Crystal, Space group, Theory, Remark, Volume [Å³/atom], experimental value
SnGe5, Cmc21, MACE-MPA-0 (machine-learned potential), -, 25.2, -
orthorhombic InAl2AsSb2, "Imm2, #44", WC, -, 29.1, -
KNi2Se2, I4/mmm, hybrid DFT (HSE06), doubtful: it relaxed to a cell whose proportions differ from the given one's by over 8%, 20.6, "volume = 20.49 Å³/atom (300 K, diffraction)"
Hf4Ni4Si5Ge3, Cm, PET-OMat-S (machine-learned potential), -, 15.1, -
BaInSnH, P3m1, DFT (r2SCAN), -, 26.8, -
cubic Ta4Co7RuAl4 intermetallic, "P-43m, #215", DFT (r2SCAN), -, 13.2, -
monoclinic Au4Ag3In2 intermetallic, "C2/m, #12", DFT-PBEsol, -, 17.7, -
monoclinic Cs3RbTeSSe4, "Cm, #8", DFT (r2SCAN), -, 38.7, -
tetragonal CuGeP2, "I-42d, #122", DFT-PBEsol, -, 18.4, -
monoclinic K2Na2PbO4 (potassium sodium lead oxide), "C2/m, #12", DFT (r2SCAN), -, 16.9, -
orthorhombic Ba2CuO3 (barium copper oxide), "Immm, #71", DFT-PBEsol, -, 16.5, -
monoclinic Tl2Se5 (thallium selenide), "C2/m, #12", DFT-PBEsol, -, 26.6, -
orthorhombic ScNiPt4 intermetallic, "Cmmm, #65", MACE-MPA-0 (machine-learned potential), -, 16.8, -
tetragonal ordered Ta0.2Nb0.8, "I4/m, #87", DFT (r2SCAN), -, 18.0, -
trigonal NdAlSi2 (neodymium aluminum silicide), "P-3m1, #164", MACE-MPA-0 (machine-learned potential), -, 20.7, -
cubic TiPtCuAl intermetallic, "F-43m, #216", EAM (force field), -, 15.1, -
Mg2SeS, Fmm2, DFT (LDA), -, 29.6, -
FeRh4ZnSn2, P4/mmm, DFT-PBEsol, -, 14.7, -
Au3InGaSb, P21/m, MACE-MPA-0 (machine-learned potential), -, 21.3, -
rhombohedral HgZnSSe, "R3m, #160", DFT-PBEsol, -, 23.8, -
monoclinic W5Mo7 intermetallic, "C2/m, #12", DFT-PBEsol, -, 15.5, -
tetragonal ordered RbCl0.8I0.2, "I4/mmm, #139", DFT (r2SCAN), -, 39.5, -
triclinic SrAs2Se3S, "P1, #1", DFT (r2SCAN), -, 28.9, -
orthorhombic NiAgIn2 intermetallic, "Imm2, #44", DFT-PBEsol, -, 18.3, -